DFT results

Calculations on ordered Hf0.25Zr0.75 in P-6m2 with RPBE (remark: doubtful: it includes the strain energy of another functional's geometry) yield a ΔEf of 0.03 eV per atom.
Calculations on Sn3PbS4 in Pm-3m with LDA yield an aggregate compressional wave velocity VP of 4.301 km s⁻¹, a S-wave velocity of the polycrystalline material of 2.366 km s⁻¹ and a Debye temperature from elastic constants of 274.6 K.
With HSE06, we obtain for SnGe2SeTe2(11-20) in P3m1 (8.3 Å thin film) a theoretical minimum direct band gap of 1.052 eV.
Calculations on the (001) surface of MgSiO3 in C2/m (5.5 Å film) with revPBE (remark: doubtful: it includes the strain energy of another functional's geometry) yield a surface formation energy of 1.25 J m⁻².
Calculations on cubic Ag2O in Pn-3m with WC yield an atomic volume of 17.7 Å^3/atom. When it is measured, the volume is 17.98 Å³/atom (diffraction).
With PET-MAD-S 1.6 (machine-learned potential), we obtain for a neutral Nb-on-Ta antisite (site 1 of 2) in Ta3NbS8 in C2/m (24-atom cell, from the pure elements) (remark: doubtful: it includes the strain energy of another functional's geometry) an energy of formation of -0.01 eV.
With PBE+D3(BJ), we obtain for an isolated sheet of HgPBr in Cm (2 monolayers) (remark: doubtful) a work function of 3.22 eV.
Calculations on the (100) surface plane of KCuS2 (potassium copper sulfide) in Cmcm (8.1 Å thin film) with PBEsol+D3(BJ) yield an electron affinity of 4.37 eV.
Calculations on ordered Hf0.25Zr0.75N in Imm2 with r2SCAN yield a lattice parameter a of 3.176 Å, a unit-cell parameter b of 10.94 Å, a unit cell dimension c of 5.502 Å, a crystallographic density Dx of 8.830 g/cc, a mean nearest-neighbor separation of 2.275 Å and a shortest nearest-neighbor distance of 2.267 Å.
With EAM (force field), we obtain for fcc metallic silver(111) (4.8 Å thin film) a surface formation energy of 0.91 J m⁻². In experiments on Ag (Fm-3m), the mean surface energy is 1.1 J/m² (solid-vapour, at the melting point).
With RPBE, we obtain for the (010) surface plane of GaNbO4 (gallium orthoniobate) in Cmmm (6.7 Å thin film) a VBM depth below vacuum of 7.00 eV.
With PBE+D3(BJ), we obtain for the neutral Bi_Se defect (next to 1 Bi and 5 Sb) in BiSb3Se2Te4 in P1 (vs. pure elements, 30 atoms/cell) an energy of formation of 1.46 eV.